[r2SCAN meta-GGA] MoAl2(010) surface in Cmmm, film thickness 18.2 Å (remark: doubtful: it includes the strain energy of another functional's geometry): surface formation energy = 2.01 J/m2
[DFT (PBEsol)] Mg2CdZn3O6 in P3m1, Al on the Zn site (site 1 of 3), substituted fraction x = 1/9: unit-cell parameter a = 3.291 Å, cell length c = 15.99 Å, average distance from the impurity site to the 4 nearest atoms = 1.803 Å, relative change in volume per atom = -0.244 %
[SevenNet-l3i5 (machine-learned potential)] CaAg2P2(100) surface in I4/mmm, film thickness 6.3 Å: surface formation energy = 0.63 J/m2
[optB88-vdW] B2 CoFe(110) surface in Pm-3m, film thickness 16.1 Å: WF = 5.06 eV
[rev-vdW-DF2] W2Mo2SeSTe6 in Cm: avg. distance from S to its 3 NNs = 2.441 Å, avg. distance from Se to its 3 NNs = 2.566 Å
[r²SCAN+SOC] trigonal platinum dibismuthide(10-10) surface in P31m, film thickness 5.8 Å: WF = 4.20 eV
[r2SCAN meta-GGA] WTiSiGe in Pmm2: density of states within about 0.4 eV of the Fermi energy = 0.414 states/eV per atom
[DFT (PBE)] ordered Hf0.5Zr0.5Au2(100) surface in C2/m, film thickness 4.4 Å: WF = 4.46 eV
[DFT (PBE)] L10 NiFe(101) surface, film thickness 16.5 Å: magnetic moment per atom = 1.66 μ_B/atom
[HSEsol] ScAgO2 in P63/mmc, neutral Sc vacancy, 32-atom supercell: theoretical maximum bandgap in the neighbourhood of the Fermi energy = 2.262 eV, theoretical electronic gap between occupied and empty levels = 0.000 eV, total magnetic moment per cell = 3 μ_B, highest spin magnetic moment among all atomic sites = 0.413 μ_B; vs experiment: undoped ScAgO2 (R-3m): optical gap = 3.8 eV (powder, diffuse reflectance)
[HSE06 hybrid DFT] MgSnBr6, sheet: IP = 8.21 eV
[DFT (PBEsol)] PtPdNi2Ge4 in Pm: volume = 14.6 Å³ per atom
[PBEsol+D3(BJ)] zinc-blende CdSe in F-43m, (110) surface, 17.2 Å film: EA = 4.71 eV; vs experiment: CdSe (P63mc): electron affinity = 4.95 eV (approximate value)
[DFT (PBEsol)] Na4BaSrCd2Sb4 in Pm: Hill shear modulus = 14.65 GPa, polycrystalline Young's modulus (Hill) = 37.95 GPa, largest normal-mode wavenumber at the simulation cell's Brillouin-zone center = 187.6 cm⁻¹, mixing energy relative to Na2SrCdSb2 and Na2BaCdSb2 in the Pmc21 structure = 1.189 meV/atom, νH = 0.295, isotropic aggregate VP = 3.236 km/s
[HSE06@PBE] HfO2 in P42/nmc: theoretical bandgap energy = 6.40 eV; vs experiment: HfO2 (phase not stated): band gap = 6.0 eV (gate dielectric)
[r²SCAN+rVV10] TaNb2C3(10-10) surface in P-3m1, film thickness 8.2 Å: WF = 4.15 eV